| Crystal | Space group | System | measured | Theory | Remark | Formation energy from the elements [eV/atom] |
|---|---|---|---|---|---|---|
| low quartz (SiO₂) | - | - | formation enthalpy -911 kJ/mol (α-quartz, 298 K) | PBE | doubtful: it includes the strain energy of another functional's geometry | -2.67 |
| Cs2PbBrI5 | I4mm | - | - | PET-OMAD-S (machine-learned potential) | - | -1.03 |
| Sn₅C₄Ge | R3m | - | - | PET-OMAD-S (machine-learned potential) | doubtful: it relaxed to a cell whose proportions differ from the given one's by over 8% | 0.73 |
| CsBiO₂ | P4mm | - | - | LDA | - | -1.42 |
| CdHg₄S₅ | P3m1 | - | - | PBEsol | doubtful | -0.26 |
| Mo3HfS8 | P-6m2 | - | - | r2SCAN+D3(BJ) | - | -1.14 |
| MnFe₇ | Cmmm | - | - | WC | doubtful: it includes the strain energy of another functional's geometry | 0.02 |
| MgGeN₂ | P3m1 | - | - | PW91 | - | -0.50 |
| InGa₂PBi₂ | I-4m2 | - | - | PBEsol | - | 0.03 |
| AlSn | P-6m2 | - | - | SevenNet-0 (machine-learned potential) | - | 0.17 |
| InGa₅P₄ | R3m | - | - | r2SCAN+rVV10 | doubtful: it includes the strain energy of another functional's geometry | -0.35 |
| In4AlN2As3 | R3m | - | - | PBE | - | 0.09 |
| LuNaSSe | I4₁md | - | - | PET-MAD-S 1.6 (machine-learned potential) | - | -1.97 |
| ZrGe3O8 | P2/m | - | - | TPSS | doubtful: it includes the strain energy of another functional's geometry | -2.05 |
| NaLiAu₂Se₂ | P4mm | - | - | MS2 | doubtful: it includes the strain energy of another functional's geometry | -0.44 |
| enargite (Cu₃AsS₄) | - | - | formation enthalpy -172.2 kJ/mol (powder, 298 K, EMF) | PET-MAD-S 1.6 (machine-learned potential) | - | -0.31 |
| Sr₄Sn₃ | I-43d | - | - | PBE | - | -0.46 |
| Na₄IrO₄ | I4/m | - | - | PBEsol | doubtful: it includes the strain energy of another functional's geometry | -1.27 |
| PI3 | R-3 | - | PI3 (P63): formation enthalpy -10.9 kcal/mol (298 K, relative to white phosphorus) | PBE+D3 | - | -0.36 |
| K₅AgS₃ | P-62m | - | - | PBEsol | - | -0.82 |
| HfC | P6₃mc | initially P63mc, polymorph 2 | HfC (B1, Fm-3m): formation enthalpy -230.3 kJ/mol (298 K) | PBE | - | -0.43 |
| Li₂CrCoP₂ | P-4m2 | - | - | WC | - | -0.64 |
| KBiTi₂O₆ | I-42m | - | - | PBE | - | -2.31 |
| TiNbN₂ | R-3m | - | - | PBEsol | - | -1.59 |